Sr16CdCo7Te8O48 (P-1) by r2SCAN+U (remark: the magnetic order is undecided) -> largest atomic magnetic moment 2.62 μB, saturation magnetization 0.03 T, magnetic energy difference ΔE = E_other − EFM (lowest-energy other order) -12 meV per magnetic atom
Mg2SnSiP4 (I-4), start: r²SCAN by G0W0@r2SCAN -> min. Eg^dir (G0W0, r2SCAN start) 2.55 eV, lowest direct bandgap relative to the fundamental bandgap (one-shot GW from r2SCAN) 0.00 eV
Rb2HgSnTe4 (rubidium mercury tin telluride) (I-42m), (110) face by the study of adsorption in HSE06 (starting from r2SCAN+rVV10's structures) -> energy of adsorption of CO from the Heyd–Scuseria–Ernzerhof (HSE06) functional -0.12 eV
Bi5Al2O12 (C2/m) by r²SCAN (remark: the magnetic order is undecided) -> net spin moment 0.1 μB per atom
Sr2SnO4 (Cmce) by r²SCAN -> ρ 5.71 g/cm3, energy above the lowest-energy combination of other phases -10 meV/atom, cohesion energy 5.24 eV/atom
ZrNi2Rh (Cmcm), (110) surface by r²SCAN -> surface energy γ 2.2 J m⁻²
Y3BiS6 (yttrium bismuth sulfide) (P21/m) by r²SCAN -> atomic volume 22 A^3/atom
Mg2GeO4 (I4/mmm) by HSE06 -> computed E_gap 4.3 eV; vs expt.: Mg2GeO4 (spinel, Fd-3m): optical gap 5.1 eV (film, spectroscopic ellipsometry)
Pb2ZrSe4 (Pbam) by HSE06 -> computed E_gap 1.3 eV
NiO(OH) (Cm) by r2SCAN+U -> ΔEf -1.0 eV/atom; vs expt.: NiO(OH) (phase not stated): formation enthalpy -391.2 kJ/mol (298 K)
YBi2O4Br (P4/mmm) by r²SCAN -> ρ 7.75 g/cm3, energy above the lowest-energy combination of other phases -72 meV/atom, cohesion energy 4.83 eV/atom
Hf4Cd2O (hafnium cadmium oxide) (C2/m) by r²SCAN -> ρ 12.12 g/cm3, energy above the lowest-energy combination of other phases 127 meV/atom, cohesion energy 5.11 eV/atom, D(EF) 0.68 per eV per atom
Y4Sn2C (I4/mmm) by r²SCAN -> ΔEf -0.8 eV/atom
ordered TiGe0.5Si1.5 (C2221) by PBEsol -> ρ 4.92 g/cm3, energy above the lowest-energy combination of other phases 15 meV/atom, D(EF) 0.38 per eV per atom
rock-salt NdTe by PBEsol (remark: 4f moments left out) -> net spin moment 0.0 μB per atom
ThMg16Al12 (I-43m) by r²SCAN -> ΔEf -0.1 eV/atom
2H-TaSe2 by r2SCAN+D4 -> compression modulus 42 GPa; vs expt.: TaSe2 (phase not stated): bulk modulus 44 GPa
NaInTe2 (sodium indium telluride) (I4/mcm), neutral Te monovacancy by r2SCAN+rVV10 with the RPA's correction -> formation energy of a neutral Te vacancy including the random phase approximation correction 2.14 eV
GaAl4Sb5 (Imm2), (010) surface by band alignment in G0W0 (on r2SCAN's bands) -> G0W0 ionization potential of the most stable surface 5.61 eV, electron affinity χ at the G_0W_0 level 3.83 eV
Nb36N37 (P-6m2), no spin by r²SCAN -> atomic volume 11 A^3/atom
In2AlAsSe3 (Cm) by HSE06+D3 -> computed minimum vertical gap between the valence and conduction bands 1.50 eV, computed electronic band gap Eg with SOC included 1.47 eV, ρ 5.15 g/cm3, energy above the lowest-energy combination of other phases 36 meV/atom
CuC2O2N4H (P212121) by HSE06 -> computed minimum vertical gap between the valence and conduction bands 2.01 eV
CaLu2O4 (calcium lutetium oxide) (Pnma) by G0W0@r2SCAN -> computed Eg,dir − Eg (G0W0, no excitonic effects) 0.00 eV
SiO2 (Fd-3m) by HSE06 -> computed minimum vertical gap between the valence and conduction bands 7.16 eV; vs expt.: SiO2 (P42/mnm): optical gap 8.75 eV (single crystal, 290 K, optical absorption threshold)
AgBiBr4 (silver bismuth bromide) (P2/m) by r2SCAN+rVV10 -> modulus of elasticity in shear 7 GPa, modulus of elasticity in tension 19 GPa
Na3Ag3W2O6F6 (R-3), (01-12) surface by r2SCAN+rVV10 (remark: perhaps lowered by a distortion) -> surface energy γ 0.6 J m⁻²
MgTiMo(PO4)3 (R3c) by r2SCAN+U -> compression modulus 129 GPa
BaSnSb2 (P4/nmm) by r²SCAN -> ρ 5.79 g/cm3, energy above the lowest-energy combination of other phases 220 meV/atom, cohesion energy 3.05 eV/atom, D(EF) 0.39 per eV per atom
Na2CoGaO4 (sodium cobalt gallium oxide) (R-3m) by r2SCAN+U -> ρ 5.09 g/cm3, energy above the lowest-energy combination of other phases 14 meV/atom
KCr3S5 (potassium chromium sulfide) (C2/m) by r²SCAN -> compression modulus 58 GPa
ordered ZnSe0.25S0.75 (R3m), Te interstitial defect by the study of a defect in DD-RSH-CAM (with r2SCAN's lattice and size correction) -> DD-RSH-CAM donor ionization energy 2.07 eV, defect acceptor level above the VBM (DD-RSH-CAM) 2.94 eV, deepest defect level from the nearest band edge (DD-RSH-CAM) 1.21 eV
TiNb4Mo3 intermetallic (Im-3m), (110) face by the study of adsorption in HSE06+D4 (starting from r2SCAN's structures) -> HSE06-D4 adsorption energy of CO -3.13 eV